Simulation summary

monoclinic SnGeSi2Se8 [C2, #5], neutral missing tin atom, 48-atom cell, chemical potentials of the pure elements; optB88-vdW (remark: doubtful: it includes the strain energy of another functional's geometry); energy of formation 3.70 eV
rhombohedral InGaAl2O6 [R3m, #160], silicon on the indium site, site fraction 1/4; vdW-DF3-opt1 (remark: doubtful); substitution energy -1.60 eV
rhombohedral Sc4RhPt2Zn(10-10) [R-3m, #166], 4.0-Å-thick slab; DFT (r2SCAN); nearest-neighbor distance averaged over all atoms 2.589 Å; film thickness measured between the outermost atomic centers 3.547 Å; minimum interatomic distance 2.475 Å
Pt5Cu [C2/m]; DFT (r2SCAN); near-Fermi-level density of states (DOS, window half-width ≈ 0.2 eV) 1.105 states/eV per atom
hexagonal HfMo2N3 [P6322, #182], neutral oxygen interstitial defect, periodic cell with 36 atoms; DFT (r2SCAN); largest atomic shift in the host crystal 0.671 Å
tetragonal Au2GaSb(110) [I-42d, #122], 6.4-Å-thick slab; HISS; near-Fermi-level density of states (DOS, window half-width ≈ 0.2 eV) 0.288 states/eV per atom
GaTaO4 [I41md]; r2SCAN+D3(BJ)-ATM; conduction-band effective mass 0.91 m_e
tetragonal Pt3AuZn2 [P4/mmm, #123]; PET-MAD-S 1.6 (machine-learned potential); single-crystal elastic constant C44 69.05 GPa; Poisson's ratio νH in the Hill approximation 0.359; longitudinal sound velocity vl (polycrystalline) 3.793 km s⁻¹; polycrystalline shear wave velocity 1.778 km s⁻¹; elastic Debye temperature θD 241.9 K
Mg3Y3IrAgCu [P3]; optB88-vdW; near-Fermi-level density of states (DOS, window half-width ≈ 0.4 eV) 0.766 states/eV per atom
Cu3Au-type VIr3(311), 3.4-Å-thick slab; DFT (LDA); work function φ 4.74 eV
tetragonal PbB2Se4 [I422, #97], phosphorus on the selenium site, site fraction 1/16; DFT-PBEsol; substitution energy 1.47 eV
Ba2FeNbO6 [P4/mmm], neutral Fe-on-Nb antisite, 40-atom cell, from the pure elements; DFT (r2SCAN) (remark: not the ground state; doubtful); energy of formation 5.62 eV
orthorhombic CeAl(110) [Cmcm, #63], 14.4-Å-thick slab; DFT-PBEsol; γ_surf 1.28 J m⁻²
double perovskite Ba2NiMoO6 [Fm-3m]; DFT-PBEsol; shear modulus (VRH average) 74.83 GPa; Young's modulus E in the Hill approximation 192.1 GPa; single-crystal elastic constant C11 227.5 GPa; single-crystal elastic constant C12 107.9 GPa; single-crystal elastic constant C44 86.94 GPa; maximum local spin moment 1.561 μB; vs measured: ordered moment = 2.04 μB (for Ni, by neutron diffraction, on a powder)
HoAgTe2 [P-421m]; MACE-MPA-0 (machine-learned potential); formation energy -0.94 eV atom⁻¹
Pd3In [Pm-3m], Nb substituting for In, 1 in 8; optB88-vdW; near-Fermi-level density of states (DOS, window half-width ≈ 0.4 eV) 0.620 states/eV per atom